When ReMn2B (space group Cmcm) is calculated with r2SCAN, the magnetic moment is 0.00 μB/atom. We ran r2SCAN+rVV10 on CuVAs2S6 (space group P1) and found that its formation energy is -0.34 eV/atom. We ran r2SCAN on Ba4OF6 (space group P-42m) and found that its shear modulus is 22 GPa and its Young's modulus is 57 GPa. We ran r2SCAN on Co3ZnGa2 (space group P6/mmm) and found that its volume is 14.2 Å³/atom. We ran r2SCAN+rVV10 on Gd2IrHg (space group P4/mmm) and found that its formation energy is -0.68 eV/atom. When LaIrO5 (space group P-1) is calculated with r2SCAN, the bulk modulus is 68 GPa. We ran r2SCAN+rVV10 on Bi2TiO5 (space group Cmc21) and found that its formation energy is -2.12 eV/atom. When ZnCoF6 (space group R-3) is calculated with r2SCAN, the volume is 12.0 Å³/atom. When ZnBeSn2N4 (space group I-4) is calculated with HSE06, the theoretical band gap is 1.71 eV. We ran r2SCAN on cesium chlorate (space group R3m) and found that its shear modulus is 10 GPa and its Young's modulus is 25 GPa. Measurements on ScGa3 (Pm-3m) find a volume of 17.17 Å³/atom (diffraction). When L12 ScGa3 (space group Pm-3m) is calculated with r2SCAN, the volume is 16.9 Å³/atom. We ran PBEsol on Y3FeAl3Si2 (space group P-62m) and found that its bulk modulus is 100 GPa. When Ti5SnSb2 (space group I4/mcm) is calculated with r2SCAN, the shear modulus is 57 GPa and the Young's modulus is 148 GPa. When MnCo3Si4 (space group R3) is calculated with r2SCAN, the largest atomic moment is 0.60 μB, the magnetisation is 0.27 T, the size of the spin polarisation at Fermi level is 40 % and the lead of parallel spins over the best other order is 27 meV per magnetic atom. We ran r2SCAN+rVV10 on the (100) facet of PbTi3O7 (space group P21/m) and found that its surface energy is 0.86 J/m2. We ran r2SCAN+rVV10 on Ag2SnF7 (space group C2/c) and found that its density is 5.95 g/cm³, its energy above competing phases is 16 meV/atom and its cohesive energy is 3.60 eV/atom. We ran r2SCAN on Th3GeSi (space group Cmmm) and found that its shear modulus is 50 GPa and its Young's modulus is 126 GPa. We ran r2SCAN+U on HfV2O6 (space group Pbcn) and found that its largest atomic moment is 0.78 μB, its magnetisation is 0.25 T and its lead of parallel spins over the best other order is 1 meV per magnetic atom. As measured, Fe2CuGe2 (Pmma) has a band gap of 0 eV (a metal, no gap). When Fe2CuGe2 (space group Pmma) is calculated with r2SCAN+DMFT at 600 K with a fixed double counting, paramagnetic, the paramagnet's gap by DMFT is 0.0 eV, the largest instantaneous local moment along one axis by DMFT is 1.94 μB and the paramagnet's largest lasting local moment along one axis by DMFT is 0.90 μB. When MgHgGe2As4 (space group I-4) is calculated with r2SCAN+rVV10, the magnetic moment is 0.00 μB/atom. When Ca2CuNiN2 (space group Pmmm) is calculated with r2SCAN, the magnetic moment is 0.00 μB/atom. When the (11-22) facet of Zr5Sn3 (space group P63/mcm) is calculated with r2SCAN, the surface energy is 1.58 J/m2. We ran r2SCAN on Ga4GeSb2Se (space group I-4) and found that its shear modulus is 35 GPa and its Young's modulus is 87 GPa. When BaAl2O(BO3)2 (space group R32) is calculated with diffusion Monte Carlo on cohesion (with LDA's fixed nodes, against r2SCAN), the correction by diffusion Monte Carlo to the cohesive energy is -0.05 eV per atom.